[HSE12s] Co6Hf2ZrSi6 (Fmmm), bismuth substituting for silicon (site 2 of 2), 1 of 18 replaced: density of states within about 0.4 eV of the Fermi level = 0.285 states/eV per atom
[r2SCAN] Cd2Zn3S4Se (I-4m2), (100) surface, 7.9 Å film (remark: doubtful: it includes the strain energy of another functional's geometry): surface energy = 0.46 J/m2
[r2SCAN] α-Sn (Fd-3m), substitutional selenium, 1 of 32 replaced (remark: doubtful: the average over energy may be far from the value at the Fermi level itself, and can even change the other way): density of states within about 0.4 eV of the Fermi level = 0.177 states/eV per atom
[HSE06] alpha-Ga2O3 (R-3c), (11-20) surface, 5.0 Å film: surface energy = 1.46 J/m2
[HSE06] YAuSi (P63mc), (11-20) slab, 10.6 Å thin film: density of states within about 0.2 eV of the Fermi level = 0.201 states/eV per atom
[HSE06] ordered InP0.8As0.2 (R-3m), (11-20) slab, 3.9 Å thin film (remark: doubtful): theoretical band gap = 0.34 eV
[vdW-DF-cx] LiTaRuSi (F-43m): mean electron effective mass = 0.34 m_e
[LDA] stannite-type Cu2ZnSnS4, rhodium substituting for tin, 1 of 5 replaced (remark: doubtful: it includes the strain energy of another functional's geometry): substitution energy = 1.39 eV
[r2SCAN] ScNi2Ag (P4/mmm): lattice constant a = 3.967 Å, lattice constant c = 3.586 Å
[PBEsol] Na3Ca2TaO6 (Fddd), (001) slab, 14.6 Å thin film: surface energy = 1.02 J/m2
[mBEEF] ScVFe4 (F-43m), tantalum substituting for scandium, 1 of 4 replaced (remark: doubtful: it includes the strain energy of another functional's geometry): substitution energy = 0.65 eV
[MACE-MPA-0 (machine-learned potential)] Cs2ThH2S4 (P-1): lowest optical phonon at the zone centre (negative if imaginary) = 32.99 cm⁻¹
[PBEsol0] In4GaBAs6 (Pm) (remark: doubtful: it includes the strain energy of another functional's geometry): energy of mixing from In5BAs6 and Ga5BAs6 in the Pm structure = 7.929 meV/atom
[PBEsol] RbAu2AsS4 (I222), silicon substituting for arsenic, 1 of 4 replaced: theoretical gap between filled and empty levels = 0.000 eV
[HISS] CaNbO3 (R3c), (11-20) slab, 11.1 Å thin film (remark: doubtful: it includes the strain energy of another functional's geometry): surface energy = 1.11 J/m2
[r2SCAN+SOC] Sc3Se2S (Immm), (100) slab, 9.4 Å thin film: work function = 3.01 eV
[SevenNet-0 (machine-learned potential)] Pb3Se2Te (P-3m1), neutral Te vacancy, 24-atom cell, from the pure elements: formation energy = 1.25 eV
[LDA] MgMnBi2S4Cl2 (C2/m) (remark: not the ground state): largest spin moment on one atom = 4.638 μB
[rev-vdW-DF2] 4H-SnS2: theoretical widest gap near the Fermi level = 1.194 eV, theoretical gap between filled and empty levels = 1.194 eV; vs experiment: band gap 2.22 eV (4-layer polytype, optical absorption)
[PBEsol] ZrScTi2Ni8Al4 (I4/mmm): formation energy = -0.64 eV/atom
[r2SCAN] SrCa2Pd2 (P4/mbm): lattice constant a = 8.012 Å, lattice constant c = 4.166 Å, density = 4.727 g/cm³, mean distance to the nearest neighbour = 3.001 Å, shortest distance between two atoms = 2.844 Å
[HSE12s] NbW3Al2N6 (P1), neutral carbon interstitial, supercell size: 36 atoms: density of states within about 0.4 eV of the Fermi level = 0.166 states/eV per atom
[LDA] SO3 (P21/c), silicon substituting for sulfur, 1 of 8 replaced: net spin moment of the cell = 2 μB, largest spin moment on one atom = 0.702 μB
[r2SCAN] Ti2IrGe2 (P4/mnc): lattice constant a = 6.414 Å, lattice constant c = 7.421 Å, density = 9.424 g/cm³, mean distance to the nearest neighbour = 2.514 Å, shortest distance between two atoms = 2.455 Å
[r2SCAN] Ti5Co6Cu (Immm), (001) slab, 18.1 Å thin film: density of states within about 0.2 eV of the Fermi level = 0.777 states/eV per atom
[r2SCAN] Sr3Au2In7 (C2/m), (100) slab, 15.0 Å thin film (remark: doubtful): density of states within about 0.2 eV of the Fermi level = 0.454 states/eV per atom
[r2SCAN] TaWMo, (100)-oriented slab, ≈13 Å thick, Mo → Co substitution at the outermost Mo sites: density of states within about 0.2 eV of the Fermi level = 0.830 states/eV per atom
[r2SCAN] Cs2Ni3S4 (Fmmm), (110) slab, 7.6 Å thin film: work function = 3.53 eV
[r2SCAN] Pd3As (P1), neutral As vacancy, 32-atom cell: density of states within about 0.4 eV of the Fermi level = 0.495 states/eV per atom
[PBEsol] MnFe2Al (I4/mmm), gold substituting for iron, 1 of 16 replaced: lattice constant a = 3.987 Å, lattice constant c = 5.666 Å, mean distance from the doped site to its 8 nearest neighbours = 2.540 Å, change in volume per atom = 2.817 %
[r2SCAN] K2NaNbSe4 (I-42m), (001) slab, 10.9 Å thin film: electron affinity = 3.78 eV
[PBEsol] La3MoO6 (R-3), neutral lanthanum vacancy, 40-atom host supercell, chemical potentials taken from the elemental phases (remark: not the ground state): formation energy = 4.02 eV